Simulation summary

Gd2O3, (11-20) film, about 7 Å thick, with Ga for the outermost Gd by DFT-HSE06 => ionization energy 7.5 eV
PdAgO2 (C2/m), (100) surface, 5.7 Å film by DFT-r2SCAN => ionization energy 4.4 eV
monoclinic ZrTi2SnSe8 (P2/m), nanosheet, number of layers: 2 by r2SCAN+D3(BJ) => ionization energy 5.9 eV
rhombohedral LaTlSeTe (R3m), (11-20) surface, 8.9 Å thick film by DFT (LDA) => ionization energy 4.8 eV
In2CrTeO8 (Cmmm), (010) surface, 10.3 Å film by DFT-HSE06 (remark: doubtful: this k-mesh is coarse for a metal) => ionization energy 8.0 eV
anatase (TiO2), (101) surface, 10.5 Å thick film by DFT-r2SCAN => ionization energy 7.8 eV; vs experiment: ionisation energy 8.07 eV ((101) face, photoelectron spectroscopy)
monoclinic Sc4GeO8 (C2/m), (110) surface, 8.9 Å thick film by DFT-r2SCAN => ionization energy 5.7 eV
monoclinic IrAsTe (P2_1/c), (010) surface, 12.3 Å thick film by SCAN+rVV10 => ionization energy 4.9 eV
RbHg2InTe4 (I222), (010) surface, 13.2 Å film by DFT-HSE06 => ionization energy 6.0 eV
Na3Sr2CaSb2Bi (Amm2), (010) surface, 7.0 Å film by DFT-HSE06 => ionization energy 3.1 eV
orthorhombic K2CuVSe4 (Fddd), (100) surface, 5.5 Å thick film by DFT-r2SCAN => ionization energy 4.0 eV
trigonal CsYCdBr6 (P312), (11-20) surface, 14.3 Å thick film by DFT-r2SCAN => ionization energy 7.1 eV